At the PET-OMAD-S (machine-learned potential) level, wurtzite indium phosphide shows a ΔHf of -0.2 eV per atom. Measurements on InP (F-43m) find a formation enthalpy of -75 kJ/mol (298 K, thermochemical tables).
At the GGA-PBE level, a sheet of TiSnPtSe6 (space group Cm) (1 layer) (remark: doubtful: it includes the strain energy of another functional's geometry) shows a ΔHf of -0.6 eV per atom.
At the GGA-PBEsol level, rhombohedral Li2BiNbO6 (space group R3) shows a ΔHf of -2.0 eV per atom.
At the r²SCAN level, rhombohedral Be2Cd2HgTe5 (space group R3m) (remark: doubtful: it includes the strain energy of another functional's geometry) shows a ΔHf of -0.3 eV per atom.
At the PET-OMat-S (machine-learned potential) level, cubic AlGa3As4 (space group Pm-3m) shows a ΔHf of 0.0 eV per atom.
At the GGA-PBE level, monoclinic Be2LaScO5 (space group Cc) (remark: doubtful: it includes the strain energy of another functional's geometry) shows a ΔHf of -3.1 eV per atom.
According to PBEsol+D3(BJ), orthorhombic Ga2AlAsNP (space group C2221) (remark: doubtful: it includes the strain energy of another functional's geometry) has a ΔHf of -0.4 eV per atom.
According to r²SCAN, monoclinic Hf5ZrGa2N2 (space group Cm) (remark: doubtful: it includes the strain energy of another functional's geometry) has a ΔHf of -1.2 eV per atom.
According to r²SCAN+D3(BJ), monoclinic GaAl3P4 (space group Cc) (remark: doubtful: it includes the strain energy of another functional's geometry) has a ΔHf of -0.7 eV per atom.
At the GGA-PBE level, triclinic Al3InP2O10 (space group P1) (remark: doubtful: it includes the strain energy of another functional's geometry) shows a ΔHf of -2.3 eV per atom.
At the rSCAN level, C40 niobium disilicide (space group P6222) (remark: doubtful: it includes the strain energy of another functional's geometry) shows a ΔHf of -0.5 eV per atom. As measured, NbSi2 (P6222) has a formation enthalpy of -32.1 kcal/mol (298 K).
At the GGA-PBEsol level, GaAlO3 (space group Cm) (remark: doubtful: it includes the strain energy of another functional's geometry) shows a ΔHf of -2.4 eV per atom.
At the PW91 level, InGa2Al3P6 (space group Cm) (remark: doubtful: it includes the strain energy of another functional's geometry) shows a ΔHf of -0.5 eV per atom.
According to vdW-DF, orthorhombic Sc3InAlN5 (space group Imm2) (remark: doubtful: it includes the strain energy of another functional's geometry) has a ΔHf of -1.5 eV per atom.
According to DFT-LDA, tetragonal Pb4SeTe3 (space group P4/mmm) (remark: doubtful: it includes the strain energy of another functional's geometry) has a ΔHf of -0.4 eV per atom.
At the r²SCAN+rVV10 level, monoclinic Bi3SbTe6 (space group Pm) shows a ΔHf of -0.2 eV per atom.